Calculated properties

Fe2(TeO3)3 (Pnma) by HSE06 → theoretical lowest direct bandgap 3.08 eV
AgBiMnTeO6 (P21) by HSE06 → ΔE_f -1.10 eV/atom
wurtzite AgBr by r2SCAN+rVV10 → mass density 5.24 g cm⁻³, decomposition energy ΔE_d (compound minus competing phases) 73 meV/atom, atomisation energy per atom 2.67 eV/atom [experimental value: AgBr (Fm-3m): cohesive energy = 496.8 kJ/mol (298 K); AgBr (face centered cubic, Fm-3m): density = 6.47 g/cm³]
SrZnOS (P63mc) by r2SCAN+rVV10 → cell volume per atom 18.9 A^3/atom
PtTlPb (P4/mbm) by r2SCAN+rVV10 → cell volume per atom 22.6 A^3/atom
La3Sb2N (013) surface (Pnma) by r2SCAN+rVV10 → valence band maximum below the vacuum level 3.79 eV
Fe3Al2 (101) surface (Pmmm), slab: large by RPBE → ΔE_N (RPBE) -0.81 eV, ΔE_O (RPBE) -0.47 eV, RPBE adsorption energy difference E_ads(N) − E_ads(O) -0.34 eV
In4TiRu(BO3)6 (P-1) by r²SCAN → maximum atomic magnetic moment μ_max 0.54 μ_B, saturation magnetic polarisation J_s 0.00 T, energy of the lowest non-ferromagnetic order relative to the ferromagnetic state -46.9 meV per magnetic atom
GaMoO3 (C2/m) by r2SCAN+U → bulk elastic modulus 169 GPa
BaSrGe3 (111) surface (Cmcm) by r²SCAN → surface formation energy 0.52 J m⁻²
K2MgP2S6 (P21/c) by r2SCAN+rVV10 → bulk elastic modulus 20 GPa
BaSrTe2 (P4/mmm) by r2SCAN+rVV10 → cell volume per atom 40.3 A^3/atom
Ac2Te3O12 (11-1) surface (C2/c) by r²SCAN (remark: perhaps lowered by a distortion) → surface formation energy 0.57 J m⁻²
Ba3CaSn2RuO10 (001) surface (P-1) by r²SCAN (remark: on (001), O next to Ba and Ca, H to O) → r²SCAN co-adsorption energy of adjacent H2O fragments -1.47 eV
Li3CuCl4 (Pmn21) by r²SCAN → theoretical electronic band gap 3.17 eV
Mn3Ga (I4/mmm) by r²SCAN → mass density 6.76 g cm⁻³, decomposition energy ΔE_d (compound minus competing phases) 9 meV/atom, atomisation energy per atom 3.29 eV/atom, DOS at the Fermi level 0.64 per eV per atom [experimental value: density = 7184 kg/m³ (tetragonal, 300 K, from X-ray cell)]
CdZn2F6 (011) surface (Pnma) by r²SCAN → surface formation energy 0.64 J m⁻²
boehmite (AlO(OH)) (Cmc21) by r2SCAN+rVV10 → ΔE_f -2.54 eV/atom [experimental value: formation enthalpy = -994.2 kJ/mol (powder, 298 K, high-temperature oxide-melt drop solution calorimetry)]
Cu3Au-type MnPt3, point defect V(Mn) (q = 0), Mn-rich by r²SCAN → defect formation enthalpy ΔH_f 2.85 eV
CuHgBe2InTe5 (C2) by HSE06 → ΔE_f -0.39 eV/atom
Li11CuMo6O24 (P1) by HSE06 → theoretical electronic band gap 3.59 eV
ZnHf2O5 (Cmcm) by r²SCAN → cell volume per atom 13.4 A^3/atom
L12 TiAl3 by r²SCAN → current spin polarisation (positive for majority spin) 0.00 %, lowest plasma frequency ω_p along any direction 6.05 eV, plasma frequency maximized over polarization directions 6.05 eV, electron mean free path–resistivity product λρ_0 9.4 10⁻¹⁶ Ω m², product of bulk resistivity and mean free path along the most favourable axis 9.4 10⁻¹⁶ Ω m², (ρλ)_max (worst axis) 9.4 10⁻¹⁶ Ω m²
Li4BaCa2Si2N6 (C2/m) by r²SCAN → cell volume per atom 12.6 A^3/atom